Calculated properties

[PBEsol] PdSeS [Pca2₁]: mean atomic volume = 20 A^3/atom
[r2SCAN+D3(BJ)] MoSTe [R3m]: mean atomic volume = 21 A^3/atom
[PBEsol] SnZnCdO₄ [Imma]: mean atomic volume = 13 A^3/atom
[PBEsol] Nb₂SrBaO₆ [Fm3̄m]: mean atomic volume = 13 A^3/atom
[PET-OMAD-S (machine-learned potential)] RuPtGeSi [P21]: mean atomic volume = 14 A^3/atom
[SevenNet-l3i5+D3(BJ) (machine-learned potential)] orthorhombic CaHfO3 [Pnma]: mean atomic volume = 13 A^3/atom
[PET-OMat-S (machine-learned potential)] AlCo₂ [P3̄m1]: mean atomic volume = 11 A^3/atom
[MACE-MPA-0 (machine-learned potential)] hexagonal close-packed nickel: mean atomic volume = 11 A^3/atom; vs expt.: Ni (Fm-3m): volume = 10.94 Å³/atom (293 K, diffraction)
[r²SCAN] cubic indium digermanate: mean atomic volume = 11 A^3/atom; vs expt.: In2Ge2O7 (C2/m): volume = 12.73 Å³/atom (300 K, diffraction)
[PBE] monteponite (cadmium monoxide): mean atomic volume = 14 A^3/atom; vs expt.: volume = 12.94 Å³/atom (diffraction)
[optB88-vdW] Pb₂Au₃CuZr₃ [P6̄2m]: mean atomic volume = 21 A^3/atom
[PBE] CoPtFeMn [P4mm]: mean atomic volume = 13 A^3/atom
[PBE] InGa2Al2Sb5 [R3m]: mean atomic volume = 31 A^3/atom
[PBEsol] Zn2TeS [P-4m2]: mean atomic volume = 23 A^3/atom
[PET-MAD-S 1.6 (machine-learned potential)] MoHfSi [Pnma]: mean atomic volume = 16 A^3/atom
[r2SCAN+D3(BJ)] rock-salt ScN [Fm-3m]: mean atomic volume = 11 A^3/atom; vs expt.: volume = 11.46 Å³/atom (diffraction)
[PET-MAD-S 1.6 (machine-learned potential)] SnGe3F8 [C2]: mean atomic volume = 17 A^3/atom
[SCAN] Sn₂CdZnO₆ [Cm]: mean atomic volume = 13 A^3/atom
[r²SCAN] GaZrHf₂ [Pmm2]: mean atomic volume = 21 A^3/atom
[MACE-MPA-0+D3(BJ) (machine-learned potential)] ZnCdO₂ [R3m]: mean atomic volume = 14 A^3/atom
[PBEsol] A15 ReMo₃: mean atomic volume = 15 A^3/atom
[PET-OMAD-S (machine-learned potential)] wolframite-type magnesium wolframate [P2/c]: mean atomic volume = 11 A^3/atom; vs expt.: volume = 11.00 Å³/atom (diffraction)
[PBEsol] WTaSi₄ [F222]: mean atomic volume = 14 A^3/atom
[PBEsol] wurtzite indium mononitride [P6₃mc]: mean atomic volume = 15 A^3/atom; vs expt.: volume = 15.39 Å³/atom (diffraction)